compound	symmetry	method	result	observed
FeLi₂NiO₄	#15	r2SCAN+U	theoretical band-gap energy 0.48 eV	-
Br₆K₂Sn	#81	r2SCAN+rVV10	heat of formation -1.21 eV atom⁻¹	Br6K2Sn (phase not stated): formation enthalpy = -1218 kJ/mol (298 K)
alpha-AlH₄Na	-	hybrid DFT (HSE06)	mean atomic volume 11.4 A^3/atom	volume = 11.92 Å³/atom (diffraction)
NbPtSi	#62	DFT-PBE	mean atomic volume 15.4 A^3/atom	volume = 15.00 Å³/atom (diffraction)